Computed values

We ran HISS on TaFeO4 in F222 and found that its cell volume per atom is 12.2 Å^3/atom.
We ran HSE06 hybrid DFT on Sc3Sb2Se in P-3m1 (fixed Y3Sb2Se cell) (remark: doubtful: the k-mesh, or the interpolation on it, may be too coarse) and found that its N(E) within ~0.2 eV of EF is 0.407 states/eV per atom.
When InTi5 in P-62m (-1% equibiaxial strain in (0001)) is calculated with HSE06 hybrid DFT, the cell volume per atom is 17.5 Å^3/atom.
When Zr3Mg in Pmmm is calculated with DFT-LDA, the N(E) within ~0.2 eV of EF is 1.039 states/eV per atom.
When trigonal BaSi2 in P-3m1 (+3.6% shear strain between [0001] and [1-100]) is calculated with PET-MAD-S 1.6 (machine-learned potential) (remark: without LO-TO splitting), the highest phonon wavenumber at q = 0 (without LO–TO splitting) is 417 cm-1. In the lab, BaSi2 (orthorhombic, Pnma) shows a highest zone-centre phonon of 486 cm⁻¹ (film, Raman microscopy).
When NaCl-type ZnS is calculated with HSE06 hybrid DFT, the calculated minimum direct energy gap is 3.501 eV. In the lab, ZnS (zinc blende, F-43m) shows a band gap of 3.7 eV.
We ran HSE06 hybrid DFT on MoWTa in Amm2 and found that its enthalpy of formation is -0.12 eV per atom.
We ran rigid-ion Morse (force field) on Zn2MgO3 in P3m1 (at 20 GPa) and found that its cell volume per atom is 10.6 Å^3/atom.